Computed values

Within r2SCAN, trigonal Fe<sub>2</sub>Co (P-3m1) (biaxial ε<sub>∥</sub> = +1.2%, (0001) plane) is found to have a volume of 11.7 Å³/atom. YLuAl2O6 (P-3m1) (+1% [1-100] uniaxial strain) was studied in revTPSS, where its volume equals 11.5 Å³/atom. Within MACE-MPA-0 (machine-learned potential), tetragonal germanium dioxide (I4/m) is found to have a volume of 11.9 Å³/atom. Experiment gives GeO2 (P42/mnm) a volume of 9.26 Å³/atom (diffraction). Within PBEsol, orthorhombic VGeO<sub>4</sub> (Cmmm) is found to have a volume of 9.6 Å³/atom. orthorhombic Cu<sub>3</sub>SbTe<sub>4</sub> (Fmm2) (I-4-ordered) was studied in PET-OMat-S (machine-learned potential), where its volume equals 28.6 Å³/atom. YSiGe (P6/mmm) was studied in PET-OMat-S (machine-learned potential), where its volume equals 20.5 Å³/atom. orthorhombic ordered Ge<sub>0.4</sub>Si<sub>0.6</sub> (Imma) (biaxial ε<sub>∥</sub> = +1%, (010) plane) was studied in PBEsol, where its volume equals 21.3 Å³/atom. tetragonal Mg<sub>2</sub>PdH<sub>4</sub> (I4/mmm) was studied in r2SCAN, where its volume equals 9.0 Å³/atom.